Compound	Space group	Case	Functional	Remark	Result	experimental value
marcasite-type iron diselenide	Pnnm	-	PET-OMAD-S (machine-learned potential)	-	volume per atom 15.9 Å³/atom	volume = 16.52 Å³/atom (198 K, diffraction)
TiSiC₂	P4̄m2	(110) in-plane biaxial strain of -3%	hybrid DFT (HSE06)	doubtful: the step to a band edge, which was taken from another method's bands, may not hold here	calculated minimum direct band gap 0.954 eV	-
KLiTe	P4/nmm	at 2 GPa	rev-vdW-DF2	-	average electron effective mass 0.25 mₑ	-
akimotoite (MgSiO3)	R-3	at 12 GPa	DFT (PBEsol)	-	modulus of rigidity (Hill average) 144.3 GPa; aggregate Young's modulus Y (VRH) 364.2 GPa; elastic stiffness constant C11 505.6 GPa; elastic stiffness constant C12 186.4 GPa; elastic stiffness constant C13 127.5 GPa	MgSiO3 (R-3) at ambient pressure: shear modulus = 132 GPa (single crystal, Brillouin spectroscopy at room conditions), C12 = 153 GPa (single crystal, Brillouin spectroscopy at room conditions), C13 = 78 GPa (single crystal, Brillouin spectroscopy at room conditions); MgSiO3 (ilmenite, R-3) at ambient pressure: C11 = 472 GPa (single crystal); MgSiO3 (phase not stated) at ambient pressure: Young's modulus = 90 GPa (ceramic)